{"formula": "PdPtSbSn", "sg": "#156", "xc": "GGA-PBEsol", "theoretical band gap Eg [eV]": 0.0}
{"formula": "Si8V3W", "sg": "#71", "xc": "GGA-PBE", "theoretical band gap Eg [eV]": 0.0}
{"formula": "MgO2Zn", "sg": "#156", "case": "+3% biaxial strain parallel to (0001), zero out-of-plane strain", "xc": "GLLB-SC", "theoretical band gap Eg [eV]": 3.8, "experiment": "MgO2Zn (alloy, P63mc): band gap 4.5 eV (film)"}
{"formula": "C2N3Ti5", "sg": "#139", "case": "+1% biaxial strain parallel to (110), zero out-of-plane strain", "xc": "GGA-PBE", "theoretical band gap Eg [eV]": 0.0}
{"formula": "GaInSe2", "sg": "#160", "xc": "DFT-LDA", "theoretical band gap Eg [eV]": 0.3}
{"formula": "TaCrN2", "sg": "P4/mmm", "xc": "HSE06 hybrid DFT", "theoretical band gap Eg [eV]": 0.0}
{"formula": "Na3As-type sodium antimonide", "case": "-0.75% equibiaxial strain in (0001)", "xc": "WC", "theoretical band gap Eg [eV]": 0.5, "experiment": "Na3Sb (hexagonal, Na3As type, P63/mmc): band gap 1.1 eV (n-type)"}
{"formula": "germanium monosulfide", "case": "nanosheet, biaxial in-plane strain ε = +2.4%", "xc": "PBE0@PBE", "theoretical band gap Eg [eV]": 3.3}
{"formula": "GeSe2Sn", "sg": "#31", "xc": "GW (G₀W₀@PBEsol)", "theoretical band gap Eg [eV]": 0.8}
{"formula": "In2PAs", "sg": "P-4m2", "xc": "revPBE", "theoretical band gap Eg [eV]": 0.0}
{"formula": "GeO4Si", "sg": "#65", "case": "-0.8% equibiaxial strain in (001)", "xc": "GW (G₀W₀@PBE)", "theoretical band gap Eg [eV]": 5.2}
{"formula": "manganese disulfide", "sg": "#62", "case": "+1.6% biaxial strain parallel to (001), zero out-of-plane strain", "xc": "GGA-PBEsol", "theoretical band gap Eg [eV]": 0.0, "experiment": "unstrained MnS2 (Pa-3): band gap 2.0 eV (approximate value quoted from Zhou et al.)"}